crystal  symmetry  theory  remark  formation energy [eV/atom]  experimental value
Al2Cu  #71  MACE-MPA-0 (machine-learned potential)  -  -0.06  Al2Cu (θ, I4/mcm): formation enthalpy = -0.139 eV/atom
ordered Sn0.5Ge0.5O2  #109  DFT-PBE  -  -1.58  -
GaH3  #227  DFT-PBEsol  -  0.20  -
beta-Ge3N4  -  PET-OMat-S+D3(BJ) (machine-learned potential)  -  -0.20  Ge3N4 (phase not stated): formation enthalpy = -61.9 kJ/mol, or -0.0917 eV/atom (298 K)
WMoSe3Te  #31  PET-OMat-S+D3(BJ) (machine-learned potential)  -  -0.50  -
ordered CaTe0.75Se0.25  #221  DFT-PBEsol  -  -1.72  -
PbCaTi2O6  #121  MACE-MPA-0 (machine-learned potential)  -  -2.85  -
ordered Sn0.25Si0.75  #42  DFT-PBEsol  doubtful: it includes the strain energy of another functional's geometry  0.19  -
MgZnSnGeN4  P1  PW91  doubtful: it includes the strain energy of another functional's geometry  -0.26  -
ZrMoS4  Pmmn  MACE-MPA-0 (machine-learned potential)  doubtful: it includes the strain energy of another functional's geometry  -1.01  -
Cs2Al2As2O7  Imm2  LAK  doubtful: it includes the strain energy of another functional's geometry  -2.40  -
In5PAs4  Cm  DFT-r2SCAN  -  -0.39  -
ordered W0.25Mo0.75S2  #6  PBE+D3(BJ)  -  -0.81  -
HfGe2Si3N8  #8  DFT-PBEsol  -  -0.75  -
BaSrTi2Te6  #187  DFT-r2SCAN  -  -1.19  -
NbW2S6  Cm  rev-vdW-DF2  doubtful: it includes the strain energy of another functional's geometry  -1.06  -
L12 AgAu3  #221  DFT-PBE  -  -0.05  -
Ga3AlN2P2  #35  DFT-r2SCAN  doubtful: it includes the strain energy of another functional's geometry  -0.48  -
InGaS3  R3c  PBE+D2  doubtful: it includes the strain energy of another functional's geometry  -0.50  -
ordered SnSe1.25S0.75  #8  PW91  doubtful: it includes the strain energy of another functional's geometry  -0.35  -
β-MgCl2  -  SevenNet-l3i5+D3(BJ) (machine-learned potential)  -  -2.00  MgCl2 (R-3m): formation enthalpy = -641.7 kJ/mol, or -2.217 eV/atom (298 K, reviewed thermochemical data)
hexagonal LaCl3  P63/m  r2SCAN+D4  doubtful: it includes the strain energy of another functional's geometry  -2.84  formation enthalpy = -1071.1 kJ/mol (298.15 K)
Ni5AgIn6  #47  DFT-PBE  -  -0.14  -
BiSb3S3Te3  Cm  SevenNet-l3i5 (machine-learned potential)  doubtful: it includes the strain energy of another functional's geometry  -0.22  -